First-principles data

Within DFT-PBE, CsCl-type ruthenium monosilicide (#221) is found to have a volume of 12.6 Å³/atom.
Within DFT (LDA), a 2D slab of B2CTe is found to have a density of states within about 0.4 eV of the Fermi level of 0.248 states/eV per atom.
The (001) surface of B20 NiSi (P213) (9.0 Å film) was studied in DFT-PBE, where its density of states within about 0.2 eV of the Fermi level equals 0.338 states/eV per atom.
Within DFT-PBE, a neutral Li interstitial in GeSnO4 (P21/c) (36-atom cell) is found to have a largest shift of a host atom of 0.148 Å.
GaScF6 (#148) was studied in SCAN (remark: doubtful: it includes the strain energy of another functional's geometry), where its formation energy equals -3.56 eV/atom.
The (100) surface of Ni6SiSe2 (I4mm) (7.1 Å film) was studied in DFT-PBEsol, where its calculated band gap equals 0.00 eV.
Within SevenNet-l3i5 (machine-learned potential), neutral interstitial Hf in baddeleyite-type hafnium oxide (supercell size: 24 atoms, chemical potential limit: O-rich) is found to have a formation energy of 16.49 eV.
The (001) surface plane of α-tellurium dioxide (5.6 Å thick film) was studied in PET-OMat-S (machine-learned potential), where its surface energy equals 0.78 J/m2.
In experiments on GaTe (P63/mmc), the smallest direct gap is 1.45 eV (film, optical transmission). Within PBE+D3, a 2D slab of hexagonal gallium telluride (#194) (1L) is found to have a calculated smallest direct gap of 1.944 eV.
Within MACE-MPA-0 (machine-learned potential), Hg substituting for Zn in Cu2ZnSnS4 (I-4) (1 in 4) is found to have a substitution energy of 1.44 eV.
The (11-20) surface plane of CoW (#187) (5.4 Å thick film) was studied in DFT-r2SCAN (remark: doubtful: it includes the strain energy of another functional's geometry), where its surface energy equals 2.71 J/m2.
A substitutional Zr impurity at the Hf site in NbHfC2 (#123) (1 in every 8 substituted) was studied in DFT-r2SCAN, where its lattice constant a equals 3.224 Å, its lattice constant c equals 4.552 Å, its mean distance from the doped site to its 6 nearest neighbours equals 2.294 Å and its change in volume per atom equals 0.316 %.
The (0001) surface plane of hexagonal gadolinium oxide (11.7 Å thick film) was studied in DFT-PBE (remark: doubtful: it includes the strain energy of another functional's geometry), where its surface energy equals 0.63 J/m2.
Experimentally, AlN (P63mc) has an ionisation energy of 9.5 eV (air-exposed epitaxial film, unchanged after sputter and anneal, synchrotron ARUPS). The (001) surface plane of AlN (aluminum nitride) (#225) (6.1 Å thick film) was studied in DFT-r2SCAN, where its ionization potential equals 5.01 eV.
The (100) surface plane of GaInSTe (#31) (8.2 Å thick film) was studied in PBE0@PBE, where its calculated smallest direct gap equals 1.767 eV.
Cs2PbGeI6 (Pmc21) was studied in DFT-PBE, where its electron effective mass equals 0.61 m_e.
Within PET-OMat-S (machine-learned potential), the (100) surface plane of NiCoSi4 (#12) (18.5 Å thick film) is found to have a surface energy of 1.30 J/m2.
Within DFT (LDA), ZnCd2STe2 (#44) is found to have a volume of 27.6 Å³/atom.
A substitutional Zn impurity at the Ga site in Ga4Mn (#166) (1 in every 24 substituted) was studied in DFT-PBEsol, where its lattice constant a equals 7.810 Å, its lattice constant c equals 4.805 Å, its mean distance from the doped site to its 2 nearest neighbours equals 2.443 Å and its change in volume per atom equals -0.257 %.
Within vdW-DF-cx, the (11-20) surface plane of α-molybdenum diboride (#191) (6.0 Å thick film) is found to have a work function of 5.44 eV.
Experimentally, CuInSe2 (chalcopyrite, I-42d) has an electron affinity of 4.6 eV (300 K). The (11-20) surface of CuInSe2 (P3m1) (4.1 Å film) was studied in PBE+D3(BJ), where its electron affinity equals 4.02 eV.
A neutral S-site vacancy (3-fold site) in a sheet of TiS3 (titanium trisulfide) (32-atom simulation cell) was studied in DFT-PBEsol (remark: doubtful), where its electron affinity equals 5.30 eV.
Within rev-vdW-DF2, a substitutional Sc impurity at the W site in ordered W0.5Mo0.5Se2 (#187) (1 in every 4 substituted) is found to have a lattice constant a of 3.348 Å, a lattice constant c of 12.92 Å, a mean distance from the doped site to its 6 nearest neighbours of 2.619 Å and a change in volume per atom of 1.743 %.
A substitutional Sb impurity at the Sn site in SnPbSeTe (#160) (1 in every 7 substituted) was studied in DFT-PBE (remark: doubtful: the cells may differ in a second way, such as a distortion that only some of them made, so their differences needn't come from the stated change), where its substitution energy equals 0.78 eV.